We ran LDA (VWN) on a 2D sheet of ZrNCl in R-3m (layer number N = 1) and found that its CBM effective mass is 0.58 m₀.
We ran rev-vdW-DF2 on the (11-20) facet of SnGeSeTe in R3m (8.5 Å thick film) and found that its ionization potential (IP) is 4.8 eV.
When a neutral Nb vacancy in TaNbMoSi6 in P2 (36-atom cell) is calculated with DFT (PBE), the density of states N(E) averaged over approximately EF ± 0.4 eV is 0.305 states/eV per atom.
We ran hybrid DFT (HSE06) on a 2D sheet of Si₃As₂P and found that its calculated band gap is 2.2 eV.
We ran optB88-vdW on CuAl2-type NiTa₂ (remark: doubtful: it includes the strain energy of another functional's geometry) and found that its E_f is -0.2 eV atom⁻¹.
We ran PBE+D3(BJ) on the (11-20) surface of MgSnN2 in R3m (3.4 Å film) and found that its surface energy is 1.4 J/m^2.
When the (100) surface of TaNbAsP in Imm2 (8.4 Å film) is calculated with DFT (PBE), the mean nearest-neighbour (NN) spacing is 2.503 Å, the slab thickness d between the centres of the outermost atoms is 7.064 Å and the shortest interatomic distance d_min is 2.365 Å.
We ran DFT (PBEsol) on a (110) slab of ZnSe (with a thickness of about 8 Å) and found that its electron affinity (EA) is 3.8 eV.
When the (110) facet of Ni (6.1 Å thick film) is calculated with DFT (PBE), the density of states N(E) averaged over approximately EF ± 0.2 eV is 1.706 states/eV per atom, the spin polarization around the Fermi energy is -79.73 % and the maximum atom-resolved spin moment is 0.766 μB.
We ran DFT (PBE) on the (11-20) facet of NiCo₂Fe₃ in P-3m1 (8.0 Å thick film) and found that its net magnetization is 2.1 μB per atom.
We ran HSE06@PBE on Ga₄TeSe₂S in P3m1 and found that its calculated maximum bandgap in the neighbourhood of the Fermi energy is 1.208 eV and its calculated E_LUMO − E_HOMO is 1.208 eV.
When a 2D sheet of orthorhombic Sb₂Se₃ (layer number N = 1) is calculated with DFT (LDA), the E_f is -0.1 eV atom⁻¹.
When a Se-for-As substitution (SeAs) in K₂GeAs₂ in Ibam (with 12.5% selenium) is calculated with PBE+D3, the total spin magnetic moment of the cell is 0.906 μB and the maximum atom-resolved spin moment is 0.182 μB.
When GaAu₂Li₄As in R3m is calculated with DFT (PBEsol), the density of states N(E) averaged over approximately EF ± 0.4 eV is 0.232 states/eV per atom.
When the (010) facet of Ga₃InN₄ in Cm (8.2 Å thick film) is calculated with HSE06@PBE, the calculated minimum direct band gap is 2.265 eV. As measured, In0.25Ga0.75N (alloy, wurtzite, P63mc) has a band gap of 2.71 eV (film, spectroscopic ellipsometry).
When Th2SiGeO8 in I-4m2 is calculated with revTPSS (remark: doubtful), the hole effective mass mh* harmonically averaged over directions is 1.429 m₀.
We ran DFT (PBEsol) on the (110) facet of In₆CuAg in C2/m (7.8 Å thick film) and found that its work function φ is 4.1 eV.
When the (100) facet of ε-SnCu₃ in Pmmn (8.5 Å thick film) is calculated with DFT (LDA) (remark: doubtful: it includes the strain energy of another functional's geometry), the surface energy is 1.2 J/m^2.
When Co3Al2GeO8 in Imm2 is calculated with DFT (LDA) (remark: doubtful), the density of states N(E) averaged over approximately EF ± 0.4 eV is 0.526 states/eV per atom and the spin polarization around the Fermi energy is 6.91 %.
We ran PET-OMat-S (machine-learned potential) on CdZnNbVO7 in P1 and found that its B0 is 75 GPa.
When the (010) facet of Mo₂WTaSi₈ in Cmm2 (7.9 Å thick film) is calculated with DFT (PBE) (remark: doubtful: it includes the strain energy of another functional's geometry), the surface energy is 2.2 J/m^2.
We ran DFT (r2SCAN) on a neutral Bi-on-Sb antisite in a sheet of GeBiSbSe4 (28-atom cell, from the pure elements) (remark: doubtful: it includes the strain energy of another functional's geometry) and found that its ΔEf is -0.4 eV.
When Sc2In3AlN6 in P2/m is calculated with DFT (PBEsol) (remark: doubtful), the hole effective mass mh* harmonically averaged over directions is 0.603 m₀.
When the (100) surface of Al5PAs4 in I-4m2 (4.0 Å film) is calculated with DFT (LDA), the ionization potential (IP) is 5.7 eV.
We ran HSE06@PBE on a 2D sheet of BiTeI in P3m1 (layer number N = 1) and found that its calculated band gap is 2.1 eV. In experiments on bulk BiTeI (trigonal polar layered, P3m1), the band gap is 0.36 eV (optical spectroscopy).
We ran DFT (PBEsol) on the (10-10) facet of Fe2P-type Pt₂Ge (5.9 Å thick film) and found that its mean nearest-neighbour (NN) spacing is 2.512 Å, its slab thickness d between the centres of the outermost atoms is 4.180 Å and its shortest interatomic distance d_min is 2.502 Å.
We ran PET-OMAD-S (machine-learned potential) on NbZrHfN₃ in Imm2 and found that its min. optical phonon freq. at Γ (imag. as negative) is 119.0 1/cm.
When a (110) slab of Mo₂W (≈9 Å thick, Mo → Re substitution at the outermost Mo sites) is calculated with DFT (PBEsol), the work function φ is 5.0 eV.
When the (010) surface of BaPd2SbBi in Pmm2 (17.1 Å film) is calculated with DFT (r2SCAN) (remark: doubtful: it includes the strain energy of another functional's geometry), the surface energy is 0.7 J/m^2.
We ran DFT (PBEsol) on the (100) surface of Hf4AgCu in C2/m (17.0 Å film) and found that its calculated band gap is 0.0 eV.
When CoFeLa₂Si₂ in P-4m2 is calculated with DFT (PBE), the density of states N(E) averaged over approximately EF ± 0.4 eV is 0.660 states/eV per atom.
When Ga₃In₃As₂P₄ in Cm is calculated with DFT (r2SCAN), the hole effective mass mh* harmonically averaged over directions is 0.165 m₀.